DFT results

| Compound | Symmetry | measured | Functional | Remark | Result |
|---|---|---|---|---|---|
| KIF6 | Fm-3m | - | PBE0 | - | formation energy -1.91 eV/atom |
| U<sub>2</sub>O<sub>3</sub>Cl<sub>4</sub> | P2/m, #10 | - | r2SCAN+rVV10 | - | density 5.07 g/cm³; energy above competing phases 10 meV/atom; cohesive energy 5.61 eV/atom |
| Bi2MnO3F3 | Pc | - | r2SCAN+rVV10 | - | largest atomic moment 3.16 μB; lead of parallel spins over the best other order -3.5 meV per magnetic atom |
| Mg<sub>2</sub>V<sub>2</sub>O<sub>8</sub>H<sub>3</sub> | P1, #1 | - | HSE06 hybrid DFT | - | calculated least direct gap 2.77 eV |
| Mg<sub>3</sub>Sr<sub>3</sub>P<sub>4</sub> | Cmc2<sub>1</sub>, #36 | - | r2SCAN+rVV10 | - | density 3.06 g/cm³; energy above competing phases 43 meV/atom; cohesive energy 3.70 eV/atom |
| NbBr5 | C2/m | NbBr5 (phase not stated): band gap = 2.0 eV | HSE06 hybrid DFT | - | calculated band gap 2.41 eV |
| nickel tungstate | P2<sub>1</sub>/c, #14 | NiWO4 (P2/c): formation enthalpy = -1.95 eV/atom (298 K, Kubaschewski's thermochemical tables) | r2SCAN+U | - | formation energy -1.85 eV/atom |
| SrEr2O4 | Pnma | - | HSE06 hybrid DFT | 4f levels left out | calculated least direct gap 5.35 eV |